Simulation summary

| Formula | Space group | System | measured | Theory | Remark | Calculated energy gap [eV] |
|---|---|---|---|---|---|---|
| GaIn5Sb6 | P3m1 | - | - | optB88-vdW | - | 0.0 |
| Ta2BiGaO8 | Cm | - | - | DFT-HSE06 | - | 3.9 |
| RhKGeS4 | Imma | cell parameters taken from AgRhGeS4 | - | DFT-HSE06 | - | 2.3 |
| SnGe9 | I-4m2 | - | Ge0.9Sn0.1 (alloy, Fd-3m): smallest direct gap 0.53 eV (film, 59 nm, 82 K, photovoltage spectroscopy) | DFT-PBEsol | - | 0.0 |
| Cd4S2SeTe | P3m1 | - | - | DFT-HSE06 | - | 0.8 |
| In3Al3P2As4 | P3m1 | - | - | DFT-HSE06 | - | 1.4 |
| SnBiSbTe4 | P21/m | on the lattice of GeBiSbTe4 | - | DFT-HSE06 | - | 0.5 |
| Hg3Cd2Te5 | I-4m2 | - | - | DFT-HSE06 | - | 0.5 |
| osmium tetroxide | C2/c | 1.5 GPa | - | LAK | - | 3.6 |
| Al5CoRu5Nb | I-4m2 | 9 GPa | - | DFT-r2SCAN | - | 0.0 |
| Mg2Fr4TeSe3 | Cm | - | - | DFT-PBEsol | - | 1.8 |
| ReNiSn | P4/nmm | - | - | DFT-PBEsol | - | 0.0 |
| SnAg4La5 | P4/mmm | - | - | LAK | - | 0.0 |
| Al2NP | Pmma | - | - | HSE06+D3(BJ) | doubtful: the cells may differ in a second way, such as a distortion that only some of them made, so their differences needn't come from the stated change | 1.1 |
| MnTiTe4 | P-3m1 | - | - | DFT-HSE06 | - | 0.0 |
| Ba2Sr2Se3Te | Pmmm | - | - | DFT-r2SCAN | - | 2.2 |
| Th3P4-type La3Te4 | - | +1% [110] uniaxial strain | - | DFT-HSE06 | - | 0.0 |
| Au4Li3NaBr8 | R-3m | under biaxial strain of +2.4% in the (0001) plane | - | r2SCANh | - | 3.9 |
| HgCd2BeMg2S6 | Pm | - | - | PBE0 | - | 3.4 |
| LaBaS2Cl | P4/nmm | - | - | DFT-HSE06 | - | 0.8 |
| C18H22Al2O4Se2 | P-1 | 3 GPa | - | HSE06+D3 | - | 4.5 |
| SiTe | Cm | - | SiTe (amorphous): optical gap 1.24 eV (mobility edge to mobility edge transition, pump-probe reflectivity) | rVV10 | - | 0.2 |
| MoNbSe4 | Pmma | - | - | DFT (LDA) | - | 0.0 |
| SnIrZrLi | F-43m | - | - | DFT-HSE06 | - | 2.2 |
| Sr4WSnO8 | P4/mmm | +4.5% uniaxial strain along [100] | - | DFT (LDA) | - | 0.0 |
| FeB-type HfSi | Pnma | - | - | WC | - | 0.0 |
| Rb2SnH5F | I4mm | - | - | DFT-HSE06 | - | 3.0 |
| TaYMgSrO6 | F-43m | cell parameters taken from BaMgYTaO6 | - | DFT-HSE06 | - | 4.6 |
| strontium orthoplumbate | P2_1/c | cell parameters taken from Sr2GeO4 | unstrained Sr2PbO4 (orthorhombic Pbam): band gap 1.75 eV (powder, 300 K, UV-Vis diffuse reflectance) | DFT-HSE06 | - | 3.5 |
| Cu3Fe | I4/mmm | cell parameters taken from FeIr3 | - | HSE03 | - | 0.0 |
| strontium peroxide | Pa-3 | - | - | DFT-HSE06 | - | 5.2 |
| Ti2CuSb3 | P-4m2 | strained +5.4% in shear between [100] and [001] | - | DFT-HSE06 | - | 0.0 |